titanium dioxide-B | DFT (PBEsol) | Debye temperature from elastic constants 608.7 K; vs measured: TiO2 (P42/mnm): Debye temperature 781 K (from elastic constants, from Voigt-Reuss-Hill speeds of measured elastic constants)
Be4Se3O (P-43m) | rMGGAC | reciprocal of the direction-averaged inverse hole effective mass 0.507 m₀
Pb2HgSn3S6 (C2/m) | HSEsol | volume per atom 24.6 Å³ per atom
Nb2Ru3Sn2 (R3m) | MACE-MPA-0 (machine-learned potential) | c44 67.27 GPa | Poisson's ratio (Hill) 0.334 | aggregate compressional wave velocity V_P 5.715 km s⁻¹ | S-wave velocity of the polycrystalline material 2.857 km s⁻¹ | Debye temperature from elastic constants 366.6 K
NaMgP (P-6m2) | HSE06 hybrid DFT | calculated min. direct gap 1.590 eV
pyrochlore yttrium hafnate (Fd-3m) | r2SCAN meta-GGA | static dielectric constant κ 35.8
B19 TiPt (Pmma), +2% biaxial strain in the (001) plane, other dimensions held | r2SCAN meta-GGA | lowest optical-branch frequency at the BZ center (negative for an imaginary mode) 63.58 cm⁻¹
BaSrPtO3 (C2/m) | MACE-MPA-0 (machine-learned potential) | lowest optical-branch frequency at the BZ center (negative for an imaginary mode) 69.56 cm⁻¹
Hf2Au3 (P4/nmm), lattice fixed to that of Ti2Au3 | DFT (PBEsol) (remark: without LO-TO splitting) | highest phonon wavenumber at q = 0 (without LO–TO splitting) 199 cm⁻¹
YIn3GaN5 (R3m), lattice fixed to that of ScIn3GaN5 | GW (G0W0 from HSE06) | calculated band gap 1.36 eV
Hf2S3Te (Pm) | BEEF-vdW | DOS near E_F (about ±0.2 eV) 0.067 states/eV per atom
LaCuO2 (P63/mmc) | TM | CBM effective mass 0.83 m₀